How well do first-principles methods describe ZrMn6Sn6 (P6/mmm)?

Lattice constant a
- calculated, GGA-PBE: 5.4 Å
- calculated, GGA-PBEsol: 5.321 Å
- experiment: 5.462 Å (300 K, neutron powder diffraction)

Lattice constant c
- calculated, GGA-PBEsol: 8.823 Å
- calculated, GGA-PBE: 8.954 Å
- experiment: 8.992 Å (300 K, neutron powder diffraction)